Simulation summary

SnZr2CGe2 (P3m1, trigonal) by GGA-PBEsol => crystal density 5.602 g/cc, mean nearest-neighbor separation 2.426 Å, length of lattice vector a 3.837 Å, cell length c 21.32 Å
ScCu2AlO4 (P-3m1, trigonal) by SevenNet-l3i5 (machine-learned potential) => C44 25.36 GPa, VRH Poisson's ratio 0.346, longitudinal wave velocity of the polycrystalline aggregate 6.769 km s⁻¹, S-wave velocity of the polycrystalline material 3.284 km s⁻¹, Debye temperature from elastic constants 485.0 K
ordered Ta0.5Nb0.5Pt3 (P4/mmm, tetragonal) by PET-OMat-S (machine-learned potential) => C44 85.03 GPa
Sn2HfZrO6 (P4/mmm, tetragonal) by HSEsol => calculated minimum direct band gap 2.623 eV
hcp Cu (P63/mmc), +0.8% biaxial strain in the (0001) plane by r2SCAN+rVV10 => near-Fermi-level density of states (DOS, window half-width ≈ 0.2 eV) 0.304 states/eV per atom, average Fermi velocity 10.48 10⁵ m/s, E_strain 1.079 meV atom⁻¹, mean in-plane stress σ_∥ (positive = tensile) 2.580 GPa
Ca5V5O14 (P1) by PBE+U => magnetic moment per atom 0.29 μB per atom
TiNbSi4 (Amm2, orthorhombic) by PET-OMat-S (machine-learned potential) => V/N 14.7 Å^3/atom
ZnBi2Te4, two-dimensional (2D) nanosheet, +2.4% biaxial strain in its plane by GGA-PBE => calculated minimum direct band gap 1.003 eV
ilmenite-type ZnTiO3 (R-3) by LDA (remark: doubtful) => m_e* 3.55 mₑ
SrPbTiSnO6 (Pmmm, orthorhombic) by r²SCAN (remark: doubtful: it includes the strain energy of another functional's geometry) => heat of formation -2.55 eV/atom
Bi2IrCoO6 (P4mm, tetragonal) by r²SCAN => near-Fermi-level density of states (DOS, window half-width ≈ 0.2 eV) 0.539 states/eV per atom, spin polarization near E_F -84.83 %, max. atomic spin moment m_s 2.674 μ_B
ordered Zr0.5Ti0.5O2 (Cmmm, orthorhombic) by GW (G0W0 from PBE) => calculated VBM–CBM gap 3.41 eV; vs measured: Zr0.5Ti0.5O2 (alloy, Pbcn): band gap = 3.65 eV (diffuse reflectance at room temperature)